(11-20) Ga2AlP3 surface [P3m1, #156], 7.7-Å-thick slab by HSE06@PBE → calculated VBM–CBM gap 1.93 eV
CaTe, slab cut parallel to the (110) plane, with a thickness of about 9 Å by HSE06 hybrid DFT → calculated VBM–CBM gap 2.45 eV
ZnIn2Te4 [I-42m, #121] by DFT (PBE) → calculated VBM–CBM gap 0.69 eV; vs experiment: ZnIn2Te4 (phase not stated): band gap = 1.35 eV (300 K, indirect, unpolarized, reflection)
(010) NaLiY2Se4 surface [C2/m, #12], 4.1-Å-thick slab by HSE06@PBE → calculated VBM–CBM gap 3.80 eV
SnWS4, sheet by rev-vdW-DF2 → calculated VBM–CBM gap 0.00 eV
M'-YTaO4 by r2SCAN0 → calculated VBM–CBM gap 6.76 eV; vs experiment: band gap = 5.1 eV (powder, absorption edge and luminescence excitation)
NaFeAs [P4/nmm], (100) surface, 7.9 Å film by r2SCAN meta-GGA (remark: doubtful) → calculated VBM–CBM gap 0.00 eV
(100) beta-Ga2O3 surface, 17.9-Å-thick slab by HSE06@PBE → calculated VBM–CBM gap 3.98 eV; vs experiment: bulk Ga2O3 (β, C2/m): optical gap = 4.7 eV (single crystal, (100) face, UV transmission)
Cs2PbSnBr6 [P4/mmm] by HSE03 → calculated VBM–CBM gap 1.07 eV
Mg2CdS3 [Cmc21, #36] by B3LYP → calculated VBM–CBM gap 4.11 eV
(11-20) HgCd2S2Se surface [P3m1, #156], 8.4-Å-thick slab by HSE06 hybrid DFT → calculated VBM–CBM gap 2.13 eV
MgO, slab cut parallel to the (110) plane, thickness ≈ 10 Å, Zn substituted for the outermost Mg by HSE06@PBE → calculated VBM–CBM gap 2.90 eV
HfSiSe [P4/nmm] by DFT (PBEsol) → calculated VBM–CBM gap 0.00 eV
MoTe4Br [P-1, #2], two-dimensional crystal, thickness 1 layer by vdW-DF-cx → calculated VBM–CBM gap 1.02 eV
(010) Al3NPAs surface [Imm2, #44], 5.5-Å-thick slab by r2SCAN meta-GGA → calculated VBM–CBM gap 0.24 eV
Sn2BiSb3Te8 [Cm, #8], two-dimensional crystal, thickness 1 layer by GLLB-SC → calculated VBM–CBM gap 1.14 eV
InBiPCl [R3m, #160] by PBE+D3(BJ) → calculated VBM–CBM gap 0.00 eV
(11-20) MgZn3S2Se2 surface [P3m1, #156], 10.0-Å-thick slab by HSE06@PBE → calculated VBM–CBM gap 3.13 eV
(11-20) CdZnTe2 surface [P3m1, #156], 4.5-Å-thick slab by HSEsol → calculated VBM–CBM gap 3.17 eV
(100) CoNi6 surface [C2/m, #12], 14.9-Å-thick slab by DFT (PBEsol) → calculated VBM–CBM gap 0.00 eV
MgSnSTe [R3m, #160] by HSE06@PBE → calculated VBM–CBM gap 0.46 eV
(10-10) alpha-NaS surface, 4.4-Å-thick slab by DFT (PBE) → calculated VBM–CBM gap 1.15 eV
BiSb [P21/m], (010) surface, 11.2 Å film by DFT (PBE) (remark: doubtful: the gap is so narrow that the bands may be crossed or inverted) → calculated VBM–CBM gap 0.14 eV
MgHgCd2Te4 [I-4, #82] by r2SCAN meta-GGA → calculated VBM–CBM gap 1.21 eV
SnSb2Te4 [R-3m, #166], two-dimensional crystal, thickness 1 layer by optB88-vdW → calculated VBM–CBM gap 0.70 eV
In3Ga2P4As [R3m], (11-20) surface, 8.2 Å film by DFT (PBEsol) → calculated VBM–CBM gap 1.31 eV
alpha-cristobalite GeO2 by DFT (PBEsol) → calculated VBM–CBM gap 3.38 eV; vs experiment: GeO2 (rutile, P42/mnm): band gap = 4.6 eV
MgZnO2 [P3m1], (11-20) surface, 9.9 Å film by DFT (PBE) → calculated VBM–CBM gap 2.04 eV; vs experiment: MgZnO2 (alloy, P63mc): band gap = 4.5 eV (film)
SiO2 [I-4, #82] by PBE0@PBE → calculated VBM–CBM gap 8.20 eV; vs experiment: SiO2 (amorphous, fused silica): band gap = 8.9 eV
Sn2SiGeO8 [Immm, #71] by r2SCAN meta-GGA → calculated VBM–CBM gap 1.81 eV
(100) HfZrO4 surface [Pmmn, #59], 7.1-Å-thick slab by DFT-LDA → calculated VBM–CBM gap 3.42 eV
Fe3Sn [P63/mmc], (0001) surface, 4.3 Å film by DFT (PBE) → calculated VBM–CBM gap 0.00 eV